tetragonal Hf2GeSiTe2 in No. 115, +2% biaxial strain parallel to (001) by GGA-PBEsol (remark: doubtful) => c lattice constant 8.544 angstrom, density 9.722 g/cm3, perpendicular strain ε_⊥ along the (001) normal -7.044 %
rhombohedral TaHf2V2N5 in No. 160, under 4 GPa by GGA-PBEsol => density of states within about 0.2 eV of the Fermi energy 0.608 states/eV per atom
hexagonal GaBNSb in No. 187 by r²SCAN+D3(BJ) => density 4.735 g/cm3, mean nearest-neighbour distance 2.009 angstrom, unit-cell parameter a 3.480 angstrom, average of the 3 shortest interatomic distances from the Sb site 2.009 angstrom
orthorhombic PbGe7 in No. 25 by GGA-PBE => cell volume per atom 26.3 Å^3/atom
monoclinic Ta4NbV3C4 in No. 6 by MACE-MPA-0 (machine-learned potential) => G_H 94.33 GPa, Hill-averaged Young's modulus 250.4 GPa, Poisson's ratio (Voigt–Reuss–Hill average) 0.327, polycrystalline longitudinal elastic wave velocity v_l 5.798 km/s, polycrystalline shear wave velocity 2.938 km/s, Debye temperature Θ_D from the average sound velocity 418.2 K
tetragonal VMoS5 in No. 107 by vdW-DF-C09 => cell volume per atom 29.7 Å^3/atom
trigonal GaAlAsSb in No. 156 by HSE06@PBE => theoretical minimum direct band gap 0.980 eV
BN, 2D sheet by PET-OMAD-S (machine-learned potential) => average two-dimensional elastic modulus E_2D 261.0 N/m
cubic Zn3P2 in No. 224 by GGA-PBEsol => cell volume per atom 17.8 Å^3/atom; vs observed: Zn3P2 (P42/nmc): volume = 18.59 Å³/atom (diffraction)
trigonal TaV2Si3C6 in No. 156 by GGA-PBEsol => heat of formation -0.03 eV per atom
As2Se3, 2D sheet by LDA => theoretical E_g 1.18 eV
hexagonal InN in No. 187 by PBEsol+SOC => density of states within about 0.2 eV of the Fermi energy 0.200 states/eV per atom, average band velocity magnitude at E_F 4.111 10⁵ m/s